Computed values

Al2Ga3InSb6 in No. 5
functional: DFT-HSE06
calculated widest DOS gap near the Fermi level EF: 1.060 eV
calculated E_gap (HOMO-LUMO): 1.060 eV

InGaAlP3 in P21, neutral P-on-Ga antisite, 24-atom cell
functional: DD-r²SCANH
calculated widest DOS gap near the Fermi level EF: 0.477 eV

ordered Mg0.75Hg0.25S in No. 65, As replacing S (next to 2 Hg and 4 Mg), sublattice concentration 1/16
functional: DFT-PBEsol
remark: doubtful
calculated widest DOS gap near the Fermi level EF: 0.346 eV

CsH6AsC2Se2 in C2/c, Si substituting for As, 1 in 4
functional: DFT-HSE06
calculated widest DOS gap near the Fermi level EF: 1.849 eV
calculated E_gap (HOMO-LUMO): 1.640 eV
net μ_spin per cell: 1 μB
largest on-site spin moment: 0.276 μB

CrGaSe3 in Cc, Pb substituting for Cr, 1 in 6
functional: HISS
calculated widest DOS gap near the Fermi level EF: 0.540 eV
calculated E_gap (HOMO-LUMO): 0.480 eV
net μ_spin per cell: 14 μB
largest on-site spin moment: 3.212 μB

SnPbSTe in No. 1, I replacing Te (next to 2 Pb and 4 Sn), sublattice concentration 1/8
functional: DFT-HSE06
remark: doubtful: the cells may differ in a second way, such as a distortion that only some of them made, so their differences needn't come from the stated change
calculated widest DOS gap near the Fermi level EF: 0.612 eV
calculated E_gap (HOMO-LUMO): 0.000 eV

In4Ga3AlN8 in Cmm2, Si substituting for In (site 3 of 3), 1 in 8
functional: DFT-HSE06
calculated widest DOS gap near the Fermi level EF: 1.576 eV
calculated E_gap (HOMO-LUMO): 0.000 eV

ordered Mg0.25Zn0.75Se in No. 121, Ag replacing Zn (site 1 of 2), sublattice concentration 1/12
functional: DFT-HSE06
remark: doubtful: differences from other cells or methods may come from unequal k-meshes, smearings or other settings
calculated widest DOS gap near the Fermi level EF: 2.025 eV

ordered WS0.5Se1.5 in No. 44, neutral Se vacancy (site 3 of 3), supercell of 24 atoms
functional: vdW-DF
calculated widest DOS gap near the Fermi level EF: 0.638 eV
calculated E_gap (HOMO-LUMO): 0.638 eV

Ba2Ta2O7 in C2/m, neutral O vacancy (site 3 of 3), 33-atom cell
functional: vdW-DF
calculated widest DOS gap near the Fermi level EF: 2.571 eV
calculated E_gap (HOMO-LUMO): 1.954 eV

Al3InP2Sb2 in No. 160
functional: HSE12s
calculated widest DOS gap near the Fermi level EF: 1.153 eV
calculated E_gap (HOMO-LUMO): 1.153 eV

Ta2O5 in No. 65, Fe replacing Ta, sublattice concentration 1/8
functional: CAM-B3LYP
remark: doubtful: the cell isn't fully relaxed
calculated widest DOS gap near the Fermi level EF: 4.540 eV
calculated E_gap (HOMO-LUMO): 4.540 eV
net μ_spin per cell: 3 μB
largest on-site spin moment: 2.264 μB
lab value: undoped Ta2O5 (phase not stated): band gap = 4.1 eV (approximate value)

TiLi2Cs2O4 in No. 2
functional: DFT-PBEsol
calculated widest DOS gap near the Fermi level EF: 4.139 eV
calculated E_gap (HOMO-LUMO): 4.139 eV

GeBi4Se7 in No. 164, Pb replacing Bi (site 2 of 2), sublattice concentration 1/12
functional: r²SCAN+rVV10
calculated widest DOS gap near the Fermi level EF: 0.403 eV
calculated E_gap (HOMO-LUMO): 0.000 eV

Ca2AsI in R-3m, neutral F interstitial, 28-atom cell
functional: DFT-HSE06
calculated widest DOS gap near the Fermi level EF: 2.244 eV
calculated E_gap (HOMO-LUMO): 0.000 eV

Na2MgZrSe4 in P2/m
functional: RS-DDH
calculated widest DOS gap near the Fermi level EF: 1.493 eV
calculated E_gap (HOMO-LUMO): 1.493 eV

NaO in No. 194
functional: AM05
calculated widest DOS gap near the Fermi level EF: 1.764 eV
calculated E_gap (HOMO-LUMO): 1.764 eV

ZnCa2O3 in No. 71, neutral O vacancy (site 1 of 2), supercell of 30 atoms
functional: DFT-r2SCAN
calculated widest DOS gap near the Fermi level EF: 1.770 eV
calculated E_gap (HOMO-LUMO): 1.080 eV

ZnMg6CaO8 in No. 123, neutral Mg vacancy (site 3 of 3), supercell of 32 atoms
functional: DD-RSH-CAM
calculated widest DOS gap near the Fermi level EF: 4.286 eV
largest on-site spin moment: 0.683 μB

TiS3 in No. 11
functional: vdW-DF2
calculated widest DOS gap near the Fermi level EF: 0.391 eV
calculated E_gap (HOMO-LUMO): 0.391 eV
lab value: band gap = 0.9 eV (77 K, photocurrent spectroscopy)

Sn3Mg4Ge3O16 in No. 156, neutral O vacancy (next to 2 Ge and 1 Mg), supercell of 26 atoms
functional: DFT-HSE06
calculated widest DOS gap near the Fermi level EF: 2.761 eV
calculated E_gap (HOMO-LUMO): 2.761 eV

IrP2 in P21/c, Ru substituting for Ir, 1 in 12
functional: optB86b-vdW
calculated widest DOS gap near the Fermi level EF: 0.615 eV
calculated E_gap (HOMO-LUMO): 0.000 eV
lab value: undoped IrP2 (arsenopyrite, P21/c): optical gap = 1.0 eV (powder, 295 K, approximate, diffuse reflectance)

trirutile Ta2ZnO6, S replacing O (site 1 of 2), x_S = 2.08%
functional: DD-PBE0+SOC
calculated widest DOS gap near the Fermi level EF: 3.864 eV
calculated E_gap (HOMO-LUMO): 3.864 eV
lab value: undoped Ta2ZnO6 (Pbcn): band gap = 4.36 eV

NbTaO5 in No. 5
functional: DFT-HSE06
calculated widest DOS gap near the Fermi level EF: 4.316 eV
calculated E_gap (HOMO-LUMO): 4.316 eV